First-principles data

Within PBEsol, Sc3Hf2AlRh6 (space group Immm) is found to have a formation energy of -0.96 eV per atom.
Within HSE06, Ni3Au3Pd2 (space group C222) is found to have a formation energy of -0.17 eV per atom.
Within HSE06, tetragonal Ag1 Ga2 Hf1 (space group P4/mmm, no. 123) is found to have a formation energy of -0.32 eV per atom.
Within LDA, trigonal Co1 Cu1 In3 (space group P3m1, no. 156) (remark: doubtful: it includes the strain energy of another functional's geometry) is found to have a formation energy of -0.05 eV per atom.
Within r²SCAN+SOC, tetragonal ordered HfGeSe0.5S0.5 (space group P4mm, no. 99) is found to have a formation energy of -1.10 eV per atom.
Within r2SCAN, hexagonal Ga5 Ir1 Ta3 (space group P-62m, no. 189) is found to have a formation energy of -0.19 eV per atom.
monoclinic Pt2 S4 Se4 Sn1 W1 (space group C2/m, no. 12) was studied in GAM (remark: doubtful: it includes the strain energy of another functional's geometry), where its formation energy equals -0.09 eV per atom.
trigonal Ge1 Si3 Sn2 (space group P3m1, no. 156) was studied in HSE06, where its formation energy equals 0.13 eV per atom.
trigonal Ag2 Ga1 La2 Si1 (space group P3m1, no. 156) was studied in BEEF-vdW, where its formation energy equals -0.47 eV per atom.
Within r²SCAN-L, monoclinic ordered Mg0.25Cd0.25Hg0.25Zn0.25Te (space group Pm, no. 6) is found to have a formation energy of -0.54 eV per atom.
monoclinic ordered MgLaLiSi1.5Ge0.5 (space group C2, no. 5) was studied in PET-MAD-S 1.6 (machine-learned potential), where its formation energy equals -0.62 eV per atom.
Within TPSS, Ti2N (space group R-3m) is found to have a formation energy of -1.28 eV per atom. Experiment gives Ti2N (P42/mnm) a formation enthalpy of -397.4 kJ/mol (handbook value quoted as experimental).
Within LDA, tetragonal Ba2 Cu1 N1 Ru1 (space group P4/mmm, no. 123) (remark: doubtful: it includes the strain energy of another functional's geometry) is found to have a formation energy of -0.26 eV per atom.
triclinic Al1 Cd1 Ga1 Se3 Te1 (space group P1, no. 1) was studied in BEEF-vdW, where its formation energy equals -0.64 eV per atom.
Within SevenNet-0 (machine-learned potential), monoclinic In1 K2 O4 Sc1 (space group P2/m, no. 10) is found to have a formation energy of -2.19 eV per atom.
triclinic Ag2 S2 Se1 Si1 Te1 Zn1 (space group P1, no. 1) was studied in r2SCAN, where its formation energy equals -0.45 eV per atom.
Within r2SCAN, rhombohedral B1 In1 P1 Sb1 (space group R3m, no. 160) is found to have a formation energy of 0.21 eV per atom.
monoclinic ordered NaBeAs0.5P0.5 (space group C2/m, no. 12) was studied in SCAN, where its formation energy equals -0.56 eV per atom.
triclinic Ag1 Cd2 Cu1 Ga2 Se6 (space group P1, no. 1) was studied in HSE06, where its formation energy equals -0.63 eV per atom.
RbKAuAs (space group Ama2) was studied in r²SCAN+SOC, where its formation energy equals -0.61 eV per atom.
Within r2SCAN, RbCdIrI4Cl2 (space group C2) is found to have a formation energy of -0.99 eV per atom.
Within r²SCAN+D3(BJ), cubic Cs2 Se1 (space group Fm-3m, no. 225) is found to have a formation energy of -1.30 eV per atom.
tetragonal Cd1 Hf1 N2 (space group I-42d, no. 122) was studied in PBEsol, where its formation energy equals -0.80 eV per atom.
La2CuAl7 (space group P4mm) was studied in r2SCAN, where its formation energy equals -0.46 eV per atom.
Within SevenNet-0 (machine-learned potential), cubic Al1 Sc1 Y1 Zn1 (space group F-43m, no. 216) is found to have a formation energy of -0.42 eV per atom.
tetragonal Fe1 Ni2 Y3 (space group P4/mmm, no. 123) was studied in optPBE-vdW, where its formation energy equals -0.27 eV per atom.
Within HSE06, trigonal Cd4 Hg1 Te6 Zn1 (space group P3m1, no. 156) is found to have a formation energy of -0.54 eV per atom.
Within HSE06, triclinic ordered KCaI2.5Br0.5 (space group P1, no. 1) is found to have a formation energy of -1.86 eV per atom.
rhombohedral Ca1 Hg2 S5 Zn2 (space group R3m, no. 160) was studied in r2SCAN, where its formation energy equals -0.86 eV per atom.
cubic N1 Ta1 Ti3 (space group Pm-3m, no. 221) was studied in PBEsol, where its formation energy equals -0.81 eV per atom.
BaNiGa (space group P63/mmc) was studied in MACE-MPA-0 (machine-learned potential), where its formation energy equals -0.24 eV per atom.
trigonal Fe1 Na2 O2 (space group P-3m1, no. 164) was studied in r2SCAN (remark: not the ground state), where its formation energy equals -1.35 eV per atom.